Calculations on LaZnAl in C2/m with DFT-PBEsol yield a cell volume per atom of 22.2 A^3/atom.

Calculations on Co₃Ru₃Ge₂Si in P-62m with hybrid DFT (HSE06) (remark: doubtful: it relaxed to a cell whose proportions differ from the given one's by over 8%) yield a cell volume per atom of 13.5 A^3/atom.

Calculations on SrHI in P4/nmm with rVV10 yield a cell volume per atom of 26.3 A^3/atom. Experimentally, it has a volume of 26.91 Å³/atom (diffraction).

Calculations on Cs₂Tl₃I₂Br₃ in C2/m with DFT (r2SCAN) yield a cell volume per atom of 45.0 A^3/atom.

With DFT (r2SCAN), we obtain for ordered Ta₀.₂₅Nb₀.₇₅CrB₂ in Cm a cell volume per atom of 9.9 A^3/atom.

Calculations on TaMoSi in Pnma with DFT-PBEsol yield a cell volume per atom of 15.1 A^3/atom.

With DFT-PBEsol, we obtain for Cu₉CoSb₂ in P-3m1 a cell volume per atom of 13.2 A^3/atom.

Calculations on Sc₅GeSeS₄ in C2/m with DFT (r2SCAN) yield a cell volume per atom of 20.3 A^3/atom.

With MACE-MPA-0 (machine-learned potential), we obtain for MnCu₄S₅ in I-4 a cell volume per atom of 18.0 A^3/atom.

Calculations on hexagonal Pd₂Ge in P-62m with DFT (r2SCAN) yield a cell volume per atom of 15.1 A^3/atom.

With DFT (r2SCAN), we obtain for Co₃AlSi₅ in C2/c a cell volume per atom of 12.9 A^3/atom.

Calculations on AuGaS₂ in R-3m with DFT-PBEsol yield a cell volume per atom of 19.8 A^3/atom.